Within r²SCAN, MgAgP [F-43m, cubic] is found to have a volume per atom of 18.7 Å3/atom. Within r²SCAN, a (131)-oriented MgMnB4 surface [Cmmm, orthorhombic] is found to have a WF of 4.37 eV. Within r²SCAN, Cs2NaAcF6 [Fm-3m, cubic] is found to have a volume per atom of 20.7 Å3/atom. MoSiN4 [R3m, rhombohedral] was studied in r²SCAN, where its ΔHf equals -0.42 eV/atom. Within HSE06, ZnBe4Te4S [R3m, rhombohedral] is found to have a volume per atom of 21.9 Å3/atom. Ca3Al2Ge3O12 garnet was studied in r²SCAN, where its r2SCAN electronic dielectric constant equals 3.29. In3AsSe3 [Cm] was studied in HSE06 with spin-orbit coupling where it matters, at 300 K, where its HSE06 electron DOS mass equals 0.12 m_0. Co2Zn [I4/mmm, tetragonal] was studied in r²SCAN, where its volume per atom equals 11.7 Å3/atom. Within r²SCAN, HoPdGa [Pnma, orthorhombic] (remark: 4f moments left out) is found to have a total magnetic moment per atom of 0.00 μB per atom. Within PBE0, BaSr7Ac8Ga8Ti8O48 [F-43m] (remark: without LO-TO splitting) is found to have an ω_max(Γ) of 809 1/cm. Within r2SCAN+rVV10, pyrite iridium ditelluride is found to have a bulk modulus B of 126 GPa. As measured, it has a bulk modulus of 126 GPa (powder). Within HSE06, La6(B3O9)(BO3)3 [Pm, monoclinic] is found to have a calculated electronic band gap of 6.33 eV. MgZn3Si3As6S [R3, rhombohedral] was studied in r2SCANh, where its total magnetic moment per atom equals 0.00 μB per atom. Within r2SCAN+U, Ag2NiGeO4 [P2/m, monoclinic] (temperature: 300) (remark: without scattering by spins) is found to have a r2SCAN+U Boltzmann-transport lattice thermal conductivity κl along the highest-κ direction at 300 K of 28.01 W/m-K, an orientation-averaged κph at 300 K with all elements monoisotopic (Boltzmann transport, r2SCAN with a Hubbard U correction) of 20.57 W/m-K, a κL along a at 300 K (BTE, r2SCAN+U) of 14.29 W/m-K, a lattice thermal conductivity along the b axis at 300 K (BTE, r2SCAN+U) of 18.08 W/m-K and a r²SCAN+U Boltzmann transport lattice thermal conductivity κ_lat along [001] at 300 K of 27.00 W/m-K. Within HSE06, Pt2TiO6 [P-31m] is found to have a calculated minimum direct band gap of 3.57 eV. WB [P63/mmc] was studied in HSE06, where its calculated electronic band gap equals 0.00 eV. Measurements on WB (Cmcm) find a band gap of 0 eV (a metal, no gap). Zr6MnCo12ZnAl6 [R-3, rhombohedral] (double counting: fixed, bands: r2scan, kelvin: 600) was studied in r2SCAN+DMFT at 600 K with a fixed double counting, paramagnetic, with an assumed rate for phonons (remark: with mostly assumed scattering), where its DMFT-calculated dc resistivity in the PM phase at 600 K equals 439 uOhm cm and its paramagnetic DMFT Seebeck coefficient at 600 K equals 15 uV/K. a (101)-oriented MgCrRhS4 surface [Imma, orthorhombic] was studied in r²SCAN, where its specific surface energy equals 1.10 J/m^2. Within r2SCAN+rVV10, for the best-conducting or the mean polarisation, SnBi8Se [Imm2, orthorhombic] (remark: above a zero of ε1 at 0.11 eV that is too damped to count) is found to have a lowest plasmon energy ħω_p (highest-conductivity or averaged polarization) of 13.90 eV. Within r²SCAN, SrC6F [P63/mmc] is found to have a volume per atom of 10.8 Å3/atom. Within Boltzmann equation in PET-MAD, on a structure that the potential relaxed and DFT didn't, Cs3ScB2O6 [P21] (temperature: 300) is found to have an average lattice thermal conductivity at 300 K from the Boltzmann transport equation with a machine-learned potential of 0.49 W/m-K, a lattice thermal conductivity along the most conductive direction at 300 K from the Boltzmann transport equation with a machine-learned potential of 0.59 W/m-K, a smallest principal value of the MLIP-based BTE lattice thermal conductivity tensor at 300 K of 0.36 W/m-K, a lattice thermal conductivity anisotropy ratio κ_max/κ_min at 300 K (BTE, machine-learned potential) of 1.62, an average isotopically pure lattice thermal conductivity at 300 K (BTE, machine-learning potential) of 0.49 W/m-K and a mean relative phonon linewidth at 300 K (BTE, machine-learning potential) of 6.07 %. Si2CS2 [I-4m2, tetragonal] was studied in r2SCAN+D4, where its volume per atom equals 16.4 Å3/atom. Within r²SCAN, zincblende cobalt mononitride is found to have a shear modulus of 56 GPa and an E-modulus of 152 GPa. Within r2SCAN+U, of the electrons alone, at long wavelengths, vanadium dioxide fluoride (VO2F) [Cmc21, orthorhombic] is found to have a linear birefringence of 0.770 and a refractive index (RI) of 2.046.